HSE run on pyrochlore Lu2Ti2O7, -1% (001) biaxial strain finished: theoretical band gap = 4.1 eV
HSE03 run on tetragonal Eu3In2O5F2 (I4/mmm), same cell size and shape as Ba3In2O5F2 finished: theoretical band gap = 0.0 eV
GGA-PBE run on orthorhombic CsGaOTe (Pmm2) finished: theoretical band gap = 0.0 eV
r²SCAN+D3(BJ) run on zincblende AlP, -2% (110) biaxial strain finished: theoretical band gap = 1.7 eV [measured: unstrained AlP (F-43m): band gap = 2.45 eV (300 K, indirect)]
r²SCAN run on orthorhombic ReB2 (Pmmn) finished: theoretical band gap = 0.0 eV
GGA-PBE run on cubic KBiTi2O6 (Fm-3m) finished: theoretical band gap = 1.4 eV [measured: K0.5Bi0.5TiO3 (alloy, P4mm): optical gap = 3.01 eV (ceramic, direct-gap Tauc plot, UV-visible Tauc plot)]
GLLB-SC run on GeSi3C4 (P3m1), +1.5% uniaxial strain along [0001], other dimensions held finished: theoretical band gap = 3.2 eV
AM05 run on LiInF4 (R-3m), at 2.5 GPa finished: theoretical band gap = 4.1 eV
GGA-PBEsol run on pyrargyrite Ag3SbS3 (R3c), -0.8% (0001) biaxial strain finished: theoretical band gap = 0.4 eV [measured: unstrained Ag3SbS3 (pyrargyrite, R3c): optical gap = 1.93 eV (single crystal, 300 K, synthetic crystal, absorption edge)]
HSE06@PBE run on rhombohedral SnO2 (R32) finished: theoretical band gap = 3.7 eV [measured: SnO2 (P42/mnm): band gap = 3.5 eV (approximate)]
AM05 run on Rh3AgB4 (Pmm2) finished: theoretical band gap = 0.0 eV
r²SCAN run on Ga4AsSb2P (Pm) finished: theoretical band gap = 0.0 eV
GFN1-xTB (tight binding) run on HfTi3O8 (Cm) finished: theoretical band gap = 1.9 eV
GGA-PBEsol run on Ti3NbB4 (Pm), -2.4% biaxial strain in the (010) plane finished: theoretical band gap = 0.0 eV
HSE06@PBE run on InTe, sheet, on the lattice of InSe finished: theoretical band gap = 1.7 eV
HSE06@PBE run on monoclinic BaCdN2C2S2Cl2 (Pm) finished: theoretical band gap = 3.6 eV
DFT-LDA run on trigonal InAlSeTe (P3m1) finished: theoretical band gap = 0.4 eV
PBE0 run on H4ScNF4 (I4/mcm) finished: theoretical band gap = 8.9 eV
HSE06@PBE run on rhombohedral H2HfMoO6 (R-3) finished: theoretical band gap = 3.2 eV
GGA-PBEsol run on ilmenite-type LiTaO3 (R-3) finished: theoretical band gap = 4.5 eV [measured: LiTaO3 (R3c): band gap = 4.64 eV (optical absorption edge)]
GGA-PBE run on orthorhombic Ge4SiC3 (Pmm2) finished: theoretical band gap = 0.0 eV
GGA-PBE run on Cu2NiSe3 (P-6m2), at 6 GPa finished: theoretical band gap = 0.0 eV
DFT-LDA run on pilsenite (Bi4Te3) finished: theoretical band gap = 0.0 eV
HSE run on hexagonal SiO2 (P6222), +1.5% (11-20) biaxial strain finished: theoretical band gap = 7.1 eV [measured: unstrained SiO2 (phase not stated): band gap = 9.0 eV (indirect)]
optB86b-vdW run on trigonal Mg2SiO4 (P-3m1) finished: theoretical band gap = 4.8 eV [measured: Mg2SiO4 (forsterite, Pnma): band gap = 8.7 eV (300 K, normal-incidence specular reflectance)]
SCAN run on tetragonal PbAl2TiO6 (P4/mmm), same cell size and shape as PbAl2HfO6 finished: theoretical band gap = 0.6 eV
GW (G0W0 from LDA) run on hexagonal KSr2AsI2 (P-6m2) finished: theoretical band gap = 1.6 eV
LAK run on trigonal Pd2Pb3 (P-3m1) finished: theoretical band gap = 0.0 eV
GW (G0W0 from PBE) run on monoclinic HfGeSi2O8 (Pm) finished: theoretical band gap = 4.0 eV
PBE0 run on rutile GeO2 (P42/mnm) finished: theoretical band gap = 3.8 eV [measured: band gap = 4.68 eV (rutile, 10 K, optical absorption)]
r²SCAN+D3(BJ) run on Sb2I2F11 (C2) finished: theoretical band gap = 0.0 eV
r²SCAN run on monoclinic NaTlSb2Te4 (C2/m) finished: theoretical band gap = 0.6 eV